DFT results

KV3O8 in P21/m
functional: r2SCAN meta-GGA
shortest V–O distance: 1.59 Å
shortest K–O distance: 2.73 Å

NiPt12O16 in P-1
functional: r²SCAN+U
Drude plasma energy ħΩ_p: 3.10 eV
√⟨v_F²⟩: 3.50 ×10⁵ m/s
ρλ: 22.4 ×10⁻¹⁶ Ω m²
lowest Drude plasma frequency: 2.46 eV
max. plasma freq.: 3.48 eV
ρλ product along the best axis: 18.3 ×10⁻¹⁶ Ω m²

C6H6CaCl2N2O in Pc
functional: r²SCAN+rVV10 shifted to the HSE06 gap
RI (long-wavelength limit): 1.69
high-frequency dielectric constant: 2.84
refractive index at 589 nm: 1.72
birefringence in the long-wavelength limit: 0.238
refractive-index anisotropy at 589 nm: 0.265
Vd: 30

Sr2RhAu3Ga4 in P-4m2
functional: r2SCAN meta-GGA
unscreened free-carrier plasma energy ħω_p: 4.42 eV
unscreened plasma energy (minimum over polarisation directions): 2.50 eV
energy of the lowest plasmon mode: 12.02 eV
−ε1/ε2 at 633 nm: 0.76
solar absorptivity of the opaque material: 33 %
visible light transmittance of a 10 nm film: 31 %

Ni2IrSn4 in R-3m
functional: r2SCAN meta-GGA
number of electrons in occupied 5d states per Ir atom: 8.2
occupied Ir 5d band center relative to the Fermi level: -2.61 eV
number of electrons in occupied 3d states per Ni atom: 8.9
occupied Ni 3d band center relative to the Fermi level: -2.00 eV
number of electrons in occupied 5s states per Sn atom: 1.5
occupied Sn 5s band center relative to the Fermi level: -7.57 eV

Ag2Cu2Cl5 in P21/m
functional: r²SCAN+rVV10 shifted to the HSE06 gap
RI (long-wavelength limit): 2.42
high-frequency dielectric constant: 5.85
refractive index at 589 nm: 2.47
birefringence in the long-wavelength limit: 0.877
refractive-index anisotropy at 589 nm: 1.231
energy at which direct absorption first reaches 1 per micrometre: 1.40 eV

Mg2AgAu4Sn in R-3m
functional: r2SCAN meta-GGA
interband part of Im ε(ω) at a photon energy of 0.5 eV: 69
interband part of Im ε(ω) at a photon energy of 0.75 eV: 52
interband part of Im ε(ω) at a photon energy of 1 eV: 38
interband part of Im ε(ω) at a photon energy of 1.25 eV: 37
interband part of Im ε(ω) at a photon energy of 1.5 eV: 32
interband part of Im ε(ω) at a photon energy of 2 eV: 23

V9W4 in R-3m
functional: r2SCAN meta-GGA
PDOS(EF) of vanadium 3d orbitals per eV per atom of V: 0.57
PDOS(EF) of tungsten 5d orbitals per eV per atom of W: 0.38

Th2H2TeS2 in R-3m
functional: r²SCAN+rVV10 shifted to the HSE06 gap
n⊥c (λ = 589 nm): 2.96
index of refraction for c-polarized light (589 nm): 2.93

YRh2Sn in P63/mmc
functional: r2SCAN meta-GGA
number of electrons in occupied 4d states per Y atom: 1.9
occupied Y 4d band center relative to the Fermi level: -2.44 eV
number of electrons in occupied 4d states per Rh atom: 8.5
occupied Rh 4d band center relative to the Fermi level: -2.19 eV
number of electrons in occupied 5s states per Sn atom: 1.3
occupied Sn 5s band center relative to the Fermi level: -8.13 eV

CaMgSi2O6 in C2/c
functional: r2SCAN meta-GGA
ΔE(VB1–VB2): 0.00 eV

LaNi9Zn2 in P4/mbm
functional: r2SCAN meta-GGA
main component Vzz of the EFG tensor at La: -2.45 ×10²¹ V/m²
quadrupole asymmetry parameter for lanthanum: 0.00
La quadrupolar coupling magnitude: 12.2 MHz
La NQR frequency ν_NQR (highest line): 2.61 MHz
main component Vzz of the EFG tensor at Zn: 1.14 ×10²¹ V/m²
quadrupole asymmetry parameter for zinc: 0.58

Ti4MoSe4 in I4/m
functional: r2SCAN meta-GGA
number of electrons in occupied 3d states per Ti atom: 3.0
occupied Ti 3d band center relative to the Fermi level: -2.26 eV
number of electrons in occupied 4d states per Mo atom: 5.4
occupied Mo 4d band center relative to the Fermi level: -2.74 eV
number of electrons in occupied 4p states per Se atom: 4.5
occupied Se 4p band center relative to the Fermi level: -4.97 eV

AgZnGa3 in Cmcm
functional: r2SCAN meta-GGA
interband part of Im ε(ω) at a photon energy of 3 eV: 12
interband part of Im ε(ω) at a photon energy of 5 eV: 3.1

Ca2TaIr4Ga3 in P-4m2
functional: r2SCAN meta-GGA
average partial charge on calcium by Bader partitioning: 1.44 e
average partial charge on tantalum by Bader partitioning: 1.39 e
average partial charge on iridium by Bader partitioning: -1.36 e
average partial charge on gallium by Bader partitioning: 0.39 e

NbPt2Cu in Pmmn
functional: r2SCAN meta-GGA
remark: metallic, and in good metals electrons carry most of the heat
B/G ratio: 2.78
longitudinal wave velocity: 4.84 km s⁻¹
vt: 2.39 km s⁻¹
mean acoustic wave velocity: 2.68 km s⁻¹
Debye temperature TD: 324 K
minimum lattice thermal conductivity κ_min: 0.88 W/m-K

Cs2AcPuO6 in Fm-3m
functional: r²SCAN+U
number of electrons in occupied 6d states per Pu atom: 1.7
occupied Pu 6d band centre relative to the VBM: -2.91 eV
number of electrons in occupied 5f states per Pu atom: 4.7
occupied Pu 5f band centre relative to the VBM: -1.78 eV
number of electrons in occupied 2p states per O atom: 4.6
occupied O 2p band centre relative to the VBM: -1.64 eV

RbZnP in P-6m2
functional: r²SCAN+rVV10
DOS effective mass md* of the conduction band: 0.20 m_e
electron effective density of states (Nc) at 300 K: 2.3e+18 per cm³
energy difference between the first and second conduction bands: 1.25 eV
effective mass (holes): 0.47 m_e
m*_DOS,h: 1.5 m_e
300 K effective density of valence-band states NV: 4.5e+19 per cm³

Ca3Ti2O7 in Imm2
functional: r2SCAN meta-GGA
ΔE_hull: 45 meV/atom
cohesive energy: 6.32 eV/atom
ρ: 3.76 g/cc
observed: Ca3Ti2O7 (Cmc21): density = 3.75 g/cm³ (annealed at 1200 C)

ScRh2Sn2 in Pmmn
functional: r2SCAN meta-GGA
mean Sc Bader volume: 10.7 Å³
mean Rh Bader volume: 21.2 Å³
mean Sn Bader volume: 21.3 Å³

Pd8SnTe2 in C2/m
functional: r2SCAN meta-GGA
calculated bandgap: 0.0 eV

Ba8IrAu2Zn in P2/m
functional: r2SCAN meta-GGA
elastic constant C46: -0.5 GPa

KNi4(PO4)3 in Pnnm
functional: r²SCAN+U
atomic volume: 12 Å3/atom
observed: volume = 11.83 Å³/atom (diffraction)

Na2SrCdAs2 in Pmc21
functional: r²SCAN + spin-orbit coupling
ΔSO: 0.24 eV
spin-splitting energy ΔE (VB): 13 meV
valence-band spin-splitting coefficient α: 0.65 eV Å
SOC-induced conduction-band spin splitting: 0.00 meV